## ordered GaTe0.375S0.625 (space group P1, #1), P dopant on a S site (site 4 of 5), 1 in 10
r2SCAN+D3(BJ) results
substitution energy: 1.6 eV

## Y2O3, (001) slab, about 13 Å thick, with Sc for the outermost Y
DFT-HSE06 results
ionization energy: 6.2 eV

## Zr2Ti2GeSi (space group P4mm), neutral Ar interstitial, 24-atom cell
DFT-PBEsol results
density of states within about 0.4 eV of the Fermi level: 0.697 states/eV per atom

## Zn2InPN4 (space group Pmn21, #31), Zr dopant on an In site, 1 in 4
DFT-PBEsol results
substitution energy: -1.9 eV

## ordered Ba0.5Sr0.5Te (space group R3m, #160), (11-20) face, 4.7 Å film
DFT-r2SCAN results
surface energy: 0.5 J/m²

## AgCuSb (space group I4/mmm, #139)
MACE-MPA-0 (machine-learned potential) results
formation energy: 0.1 eV per atom

## BaPtSi3 (space group I4mm, #107), neutral Si vacancy defect (5-fold site), 25-atom cell
DFT-r2SCAN results
mean outward shift of the defect site's first shell of neighbours: 0.370 Å
largest shift of a host atom: 0.391 Å

## BaTeSe2 (space group C2/c, #15), neutral Ba vacancy defect, 32-atom cell, from the pure elements
DFT-r2SCAN results
formation energy: 6.1 eV

## C2N2H5Cl (space group Cmc21, #36), ultrathin sheet, 2 layers
TASK results
remark: doubtful
ionization energy: 7.9 eV

## In4P2AsSb (space group P3m1)
DFT-HSE06 results
remark: doubtful: it includes the strain energy of another functional's geometry
formation energy: -0.3 eV per atom

## eulytine-type Bi4Ge3O12
DFT-HSE06 results
remark: doubtful: it includes the strain energy of another functional's geometry
formation energy: -1.5 eV per atom

## ScZrRuCo (space group P4mm, #99)
DFT-PBEsol results
elastic constant C12: 107.4 GPa
elastic constant C13: 88.89 GPa
elastic constant C33: 270.3 GPa
elastic constant C44: 54.28 GPa
Poisson's ratio (Hill average): 0.307
longitudinal speed of sound in a polycrystal: 5.674 km/s

## La6GeBi2Te3 (space group C2/m), neutral Ge-on-Bi antisite, 36-atom cell
optPBE-vdW results
density of states within about 0.4 eV of the Fermi level: 0.405 states/eV per atom

## In2GaAsSb2 (space group F222, #22)
PET-OMAD-S (machine-learned potential) results
volume: 24 Å³ per atom

## Co4Pd (space group P-3m1, #164)
PET-OMat-S (machine-learned potential) results
bulk modulus: 178 GPa

## wolframite-type ScTaO4, Te dopant on a Sc site, 1 in 8
DFT-HSE06 results
lattice constant a: 4.864 Å
lattice constant b: 5.700 Å
lattice constant c: 5.133 Å
mean distance from the doped site to its 6 nearest neighbours: 2.292 Å
change in volume per atom: 2.009 %

## NaSr2Pb2B3N6 (space group Fmmm, #69)
PET-OMAD-S (machine-learned potential) results
formation energy: -0.6 eV per atom

## TaNb2CN2 (space group P3m1, #156), neutral C vacancy defect (site 1 of 2), 48-atom cell
DFT-PBEsol results
density of states within about 0.4 eV of the Fermi level: 0.330 states/eV per atom

## Ni3RhAl8 (space group Pm-3m, #221)
MACE-MPA-0 (machine-learned potential) results
volume: 16 Å³ per atom

## Tl2RuCl2Br4 (space group C2/m, #12), (110) face, 5.7 Å film
DFT-r2SCAN results
surface energy: 0.1 J/m²

## PtPdGe4 (space group R-3m, #166), neutral Ge-on-Pd antisite, 24-atom cell
DFT-r2SCAN results
density of states within about 0.4 eV of the Fermi level: 0.375 states/eV per atom

## α-GeTe (space group R3m), Zn substituting for Ge, 1 in 16
r2SCAN+rVV10 results
remark: doubtful: it includes the strain energy of another functional's geometry
substitution energy: -0.3 eV

## HfPo (space group P63/mmc)
DFT-r2SCAN results
lattice constant a: 3.759 Å
lattice constant c: 8.295 Å
density: 12.68 g/cm³
mean distance to the nearest neighbour: 3.002 Å
shortest distance between two atoms: 3.002 Å
observed: a = 4.058, c = 6.717 Å

## K2PdF3Br (space group Amm2, #38), (010) face, 14.8 Å film
DFT-r2SCAN results
ionization energy: 4.9 eV